crystal & space group & system & theory & remark & result & expt. \\
\hline
body-centered cubic nickel & - & - & LDA & - & net magnetization 0.43 μ_B/atom & Ni (bcc, Im-3m): saturation moment per atom = 0.52 μB (film, grown on GaAs(100), thickness up to 3.5 nm) \\
cubic KTO & - & under uniaxial strain of -4.5% in the [111] direction & GW (G0W0 from PBE) & - & computed band gap 3.17 eV & unstrained KTaO3 (perovskite, cubic, Pm-3m): band gap = 3.65 eV (77 K, second of two analyses, Faraday effect) \\
cubic niobium mononitride & - & at the lattice parameters of HfN & PBEsol & doubtful & bulk modulus K 220 GPa & NbN (Fm-3m): bulk modulus = 319 GPa (on a polycrystal) \\
SnSi$_4$Ge$_5$ & I$\bar{4}$ & under uniaxial strain of +1% in the [001] direction, other dimensions fixed & GFN1-xTB (tight binding) & - & hole eff. mass (directional harmonic avg.) 0.162 mₑ; strain energy 0.822 meV atom⁻¹; uniaxial stress (tension positive) 1.100 GPa & - \\
hexagonal boron nitride & - & under uniaxial strain of +0.8% in the [11$\bar{2}$0] direction & rev-vdW-DF2 & - & length of lattice vector c 6.551 angstrom; density 2.292 g cm⁻³; mean nearest-neighbor separation 1.449 angstrom; distance from boron to the closest atom in its first coordination shell 1.449 angstrom; maximum distance from B to its first-shell neighbors 1.456 angstrom; average strain perpendicular to the loading direction -0.068 % & unstrained BN (graphite-like, P63/mmc): density = 2.25 g/cm³ (crystal specific gravity); unstrained BN (hexagonal, P63/mmc): a = 2.51, c = 6.69 Å (293 K) \\
YGdCuO$_4$ & Cmcm & at the lattice parameters of LaGdCuO$_4$ & HSE06 & - & net magnetization 1.00 μ_B/atom & - \\
FeNi$_4$ & C2/m & under uniaxial strain of +0.8% in the [100] direction & PBE & - & net magnetization 1.02 μ_B/atom & unstrained Fe0.2Ni0.8 (alloy, Fm-3m): saturation moment per atom = 1.04 μB \\
ZrPt3Si4 & Pm & -3% biaxial strain in the (001) plane & PBEsol & - & volume 15.6 A^3/atom & - \\